Simulation summary

the HfGeS(100) surface (P4/nmm) (9.0-Å-thick slab) was studied in HSE06, where its calculated band gap equals 0.00 eV. When TaB2 (phase not stated) is measured, the band gap is 0 eV (metallic, no gap). Within HSE06, TaB2 (I41/amd) is found to have a calculated band gap of 0.00 eV. As measured, bulk TlNi2Se2 (I4/mmm) has a band gap of 0 eV (a metal, no gap). the TlNi2Se2(101) surface (I4/mmm) (7.3-Å-thick slab) was studied in rVV10, where its calculated band gap equals 0.00 eV. MoV3 (Immm) was studied in HSE06, where its calculated band gap equals 0.00 eV. Within HSE06, the BaLiP(11-20) surface (P63/mmc) (6.7-Å-thick slab) is found to have a calculated band gap of 0.89 eV. Within PBEsol, ordered Sn0.75Si0.25O2 (P-4m2) is found to have a calculated band gap of 2.08 eV. the Pt5Fe(110) surface (P4/mmm) (5.8-Å-thick slab) was studied in PBEsol+DMFT, where its calculated band gap equals 0.00 eV. the Ca5SrO6(010) surface (C2/m) (5.1-Å-thick slab) was studied in GW (G₀W₀@r2SCAN), where its calculated band gap equals 3.07 eV.